DFT results

Crystal & Symmetry & System & Functional & Calculated band gap [eV] & experiment \\
\hline
cubic TiRh₂Zn intermetallic & Fm3̄m & - & WC & 0.00 & - \\
monoclinic Cu₂CdSiSTe₂Se & Cm & +1.2% shear strain between [100] and [010] & HSE06 hybrid DFT & 1.26 & - \\
Cu6ZnAl & P-6m2 & - & HISS & 0.00 & - \\
InGa3Sb2As2 & Amm2 & - & vdW-DF3-opt2 & 0.00 & - \\
orthorhombic NbVMo₂ intermetallic & Imm2 & - & HSE06 hybrid DFT & 0.00 & - \\
Ba2AuCu & Fm-3m & - & vdW-DF2 & 0.00 & - \\
cubic Hf₃N₄ & - & - & GW (G0W0 from r²SCAN) & 1.62 & band gap = 2.05 eV (soft X-ray absorption and emission spectroscopy) \\
rhombohedral La₄Hf intermetallic & R3̄m & at 2 GPa & OFR2 & 0.00 & - \\
cubic VMo intermetallic & Pm3̄m & - & DFT-LDA & 0.00 & - \\
orthorhombic ZrTa₂C (zirconium tantalum carbide) & Cmmm & +2% biaxial strain in the (001) plane & HISS & 0.00 & - \\
Pd2InTi & P4/mmm & - & PBEsol+DMFT & 0.00 & - \\
trigonal BaTlO₆I & P312 & - & CAM-B3LYP & 6.22 & - \\
orthorhombic ZrF₄ (zirconium fluoride) & Fdd2 & - & HSEsol+SOC & 8.35 & - \\
cubic MgTi₃C (magnesium titanium carbide) & Pm3̄m & - & HSE06 hybrid DFT & 0.00 & - \\
tetragonal Ba₂BeN₂ (barium beryllium nitride) & I4/mmm & - & PBE0-1/3 & 2.96 & - \\
orthorhombic ZrTaZn intermetallic & Imma & - & r²SCAN+SOC & 0.00 & - \\